First-principles data

YInAlN3 (P3m1) was studied in PBE0, where its computed E_gap equals 3.39 eV. Within r2SCAN, orthorhombic CuNaH2S2 (Pccm, No. 49) is found to have a computed min. direct gap of 2.073 eV. Within PBE+D3(BJ), tetragonal Cu3MgS4 (P4mm, No. 99) (external pressure of 16 GPa) is found to have a computed E_gap of 0.00 eV. In experiments on SiC (P63mc), the volume is 10.34 Å³/atom (8-layer polytype, diffraction). 8H-SiC (P63mc) (started as P63mc) was studied in EDIP (force field), where its cell volume per atom equals 10.4 A^3/atom. Within PET-OMat-S+D3(BJ) (machine-learned potential), 2H-CuScO2 (P63/mmc, No. 194) (biaxially strained by +2.4% in the (10-10) plane, cell otherwise fixed) (remark: without LO-TO splitting) is found to have a maximum zone-center phonon frequency (no LO-TO splitting) of 676 cm^-1. Within MACE-MPA-0 (machine-learned potential), TaMoN2 (P63/mmc) (+0.75% biaxial strain in the (10-10) plane) is found to have a strain energy per atom of 2.484 meV atom⁻¹ and a ⟨σ∥⟩ (tension positive) of 4.961 GPa. Within PBE, monoclinic GeZr2O6 (C2, No. 5) (+0.5% [001] uniaxial strain) is found to have an effective mass of electrons of 0.72 m0. Within rev-vdW-DF2, AuCu3Sn4 (C2/m) (+1.6% biaxial strain in the (001) plane) is found to have a density of states within about 0.2 eV of the Fermi energy of 0.327 states/eV per atom. rhombohedral ordered PbTe0.5S0.5 (R-3m, No. 166) (+1% [11-20] uniaxial strain) was studied in PBEsol, where its mean transverse strain ε_trans equals -0.331 %. trigonal ZnGeNAs (P3m1, No. 156) (external pressure of 2.5 GPa) was studied in PBE, where its computed E_gap equals 0.00 eV. rhombohedral SnCr3N (R-3m, No. 166) (-1% equibiaxial strain in (11-20)) was studied in MS2, where its net magnetization equals 0.00 Bohr magnetons per atom. Within GFN1-xTB (tight binding), orthorhombic Ti4CN3 (Cmmm, No. 65) (-0.8% [001] uniaxial strain) is found to have a cell volume per atom of 9.3 A^3/atom.